| Compound | Symmetry | Case | Method | Cell volume per atom [A^3/atom] | observed |
|---|---|---|---|---|---|
| face-centered cubic elemental barium | - | - | PET-OMat-S (machine-learned potential) | 65.4 | Ba (Im-3m): volume 63.44 Å³/atom (300 K, diffraction) |
| B₂NSb | No. 187 | - | r2SCAN+rVV10 | 15.9 | - |
| ordered In₀.₇₅Ga₀.₂₅N | No. 6 | +1% equibiaxial strain in (001) | DFT-PBE | 15.1 | - |
| Rb₆Cl₅Br | No. 65 | - | PET-OMAD-S (machine-learned potential) | 30.1 | - |